Hf2GeSiO8 (C2/m) by LAK => theoretical bandgap energy 2.42 eV
antifluorite sodium selenide, +1% uniaxial strain parallel to [001] by GW (G0W0 from PBE) => theoretical bandgap energy 3.44 eV
lithium aluminium hydride (#88) by LAK => theoretical bandgap energy 4.94 eV
SnSSe (#8), -2% uniaxial strain parallel to [010] by DFT-LDA => theoretical bandgap energy 0.36 eV; vs experiment: SnSSe (alloy, P-3m1): band gap 1.59 eV (nanostructure, diffuse reflectance)